DFT results

* ScYO3 (R3c, no. 161): MACE-MPA-0 (machine-learned potential) V/N 13 Å3/atom
* LuYO3 (P3m1), +2% biaxial strain in the (0001) plane, other dimensions held: GW (G0W0 from PBE) (remark: doubtful: the result may have an error that comes from the set-up or the analysis) calculated minimum direct band gap 4.645 eV
* Cr3Mn3O8 (R-3m, no. 166): GGA-PBE (remark: not the ground state) volumetric mass density 4.809 g/cm^3, avg. NN distance r_NN 2.021 Å, a-axis length 6.020 Å, cell length c 14.81 Å, avg. NN distance at the Cr site (6 neighbors) 2.018 Å
* 33R-SiC (R3m, no. 160), +0.5% strain applied along the [1-100] axis: Tersoff (force field) strain energy 0.364 meV/atom, uniaxial stress σ (positive in tension) 2.246 GPa
* Zr3Si5C4Ge4 (Pm, no. 6): r2SCAN meta-GGA (remark: doubtful: it includes the strain energy of another functional's geometry) ΔH_f 0.0 eV/atom
* Cu2ZnSnS4 (I-42m): GGA-PBE ΔH_f -0.5 eV/atom [lab value: Cu2ZnSnS4 (I-4): formation enthalpy = -0.6058 eV/atom]
* CdHg3Te4 (P-4m2): Stillinger-Weber (force field) V/N 34 Å3/atom
* Pb2SeTe (Pm), +1.5% biaxial strain in the (010) plane: GGA-PBE m_e* 0.20 m_e
* K2SnF6 (P-3m1): HSE06@PBE calculated minimum direct band gap 7.666 eV
* CdMnTe2 (P-4m2): GGA-PBE ΔH_f -0.3 eV/atom
* NbTaNa2O6 (P4/mmm, no. 123), -4.5% isotropic strain within the (001) plane: GGA-PBE (remark: doubtful) m_e* 0.35 m_e
* Mo2W2Se3Te5 (P3m1, no. 156), +2% strain applied along the [0001] axis: optB88-vdW m_e* 0.47 m_e
* GeSiN2O (P21, no. 4), +1.5% biaxial (010) strain at constant perpendicular cell length: GGA-PBEsol (remark: without LO-TO splitting) maximum zone-center phonon frequency (no LO-TO splitting) 972 cm⁻¹
* MoWS3Se (P3m1, no. 156), -1.5% isotropic strain within the (0001) plane: PBE+D3(BJ) V/N 17 Å3/atom
* TaWMo (Fmm2), -0.8% biaxial strain in the (001) plane: EAM (force field) strain energy 2.912 meV/atom, average in-plane stress (tensile positive) -3.610 GPa
* V2SbO6 (P42nm, no. 102): PBE+U largest local magnetic moment (spin contribution) 1.870 μB